Task: estimate the r2SCAN meta-GGA result for GdAl2Si2 (P-3m1).
Answer: formation energy per atom -0.41 eV per atom

Q: What does r2SCAN meta-GGA give for VCu2 (P4/nmm)?
A: The formation energy per atom is 0.01 eV per atom.

Q: What does r2SCAN meta-GGA give for famatinite-type Cu3SbSe4?
A: The formation energy per atom is -0.23 eV per atom.
Measurements on it find a formation enthalpy of -178 kJ/mol, or -0.231 eV per atom (at 298 K, by electromotive force measurements).

Task: estimate the r2SCAN+rVV10 result for Sb8Te9 (R-3m).
Answer: formation energy per atom -0.12 eV per atom

Task: estimate the r2SCAN+rVV10 result for HgInAsSe (R3m).
Answer: formation energy per atom -0.32 eV per atom

Q: What does r2SCAN meta-GGA give for V32C15F (C2) (spin-restricted)?
A: The formation energy per atom is -0.57 eV per atom.

Q: What does r2SCAN meta-GGA give for NbMnB3 (Cmcm)?
A: The formation energy per atom is -0.65 eV per atom.

Q: What does r2SCAN meta-GGA give for CuMg2GaSe4 (I-4)?
A: The formation energy per atom is -1.00 eV per atom.

Q: What does r2SCAN meta-GGA give for SrPd6Al4 (P-6m2)?
A: The formation energy per atom is -0.83 eV per atom.

Task: estimate the r2SCAN meta-GGA result for FeZn6 (Fm-3m).
Answer: formation energy per atom 0.01 eV per atom

Q: What does r2SCAN+rVV10 give for HfTaSe (P4/nmm)?
A: The formation energy per atom is -0.87 eV per atom.

Task: estimate the r2SCAN meta-GGA result for PdGeSb (Pbca).
Answer: formation energy per atom -0.29 eV per atom